DFT results

As measured, bulk SiO2 (P42/mnm) has an optical gap of 8.75 eV (single crystal, 290 K, optical absorption threshold). HSE06@PBE predicts that the (0001) surface of α-quartz SiO2 in P3221 (10.9 Å film) has a computed minimum vertical band gap of 5.722 eV.
Measurements on MoO3 (orthorhombic alpha-MoO3, Pnma) find a smallest direct gap of 3.2 eV (nanostructure, diffuse reflectance spectroscopy). PBE0@PBE predicts that a nanosheet of α-MoO₃ (1-layer slab) has a computed minimum vertical band gap of 4.997 eV.
HSE06 predicts that the (001) surface of Mg2ZnO3 in Immm (13.6 Å film) has a computed minimum vertical band gap of 2.872 eV.
Experimentally, LiTaO3 (R3c) has a smallest direct gap of 4.9 eV (298 K). HSE06@PBE gives ferroelectric LiTaO3 in R3c a computed minimum vertical band gap of 5.683 eV.
HSE06 predicts that the (112̄0) facet of Ge2 Se1 Sn1 Te2 in P3m1 (8.3 Å thick layer) has a computed minimum vertical band gap of 1.006 eV.
HSE06 gives a (110) film of KF (about 11 Å thick, with Ag for the outermost K) a computed minimum vertical band gap of 4.428 eV.
r2SCAN+D3(BJ) gives the (111) facet of vacancy-ordered double perovskite Cs₂PbCl₆ (12.5 Å thick layer) a computed minimum vertical band gap of 1.862 eV.
As measured, N1 Nb1 O1 (P21/c) has a band gap of 2.1 eV (film). PBE predicts that the (110) facet of N1 Nb1 O1 in I4₁md (7.0 Å thick layer) has a computed minimum vertical band gap of 1.877 eV.
Experiment gives bulk Ga2O3 (corundum, R-3c) a smallest direct gap of 5.32 eV. PBE0@PBE predicts that the (0001) facet of α-Ga₂O₃ (9.1 Å thick layer) has a computed minimum vertical band gap of 5.058 eV.
HSE06 predicts that the (010) facet of As1 Cd1 in Pbca (7.8 Å thick layer) has a computed minimum vertical band gap of 1.319 eV.
PBE predicts that the (112̄0) facet of Pt1 Se1 Te1 in P3m1 (3.9 Å thick layer) has a computed minimum vertical band gap of 0.849 eV.
PBE+D3(BJ) gives a nanosheet of In6 S1 Se5 in Cm (thickness of 2 layers) a computed minimum vertical band gap of 1.149 eV.
PBEsol predicts that the (11-20) surface of InGa2Sb2As in P3m1 (4.3 Å film) has a computed minimum vertical band gap of 1.368 eV.
As measured, InN (P63mc) has a band gap of 0.7 eV (300 K, direct). HSEsol gives wurtzite InN a computed minimum vertical band gap of 0.652 eV.
r2SCAN gives the (11-20) surface of GaAlSbAs in R3m (8.3 Å film) a computed minimum vertical band gap of 1.390 eV.
PBEsol predicts that PbSi3C4 in P3m1 has a computed minimum vertical band gap of 1.148 eV.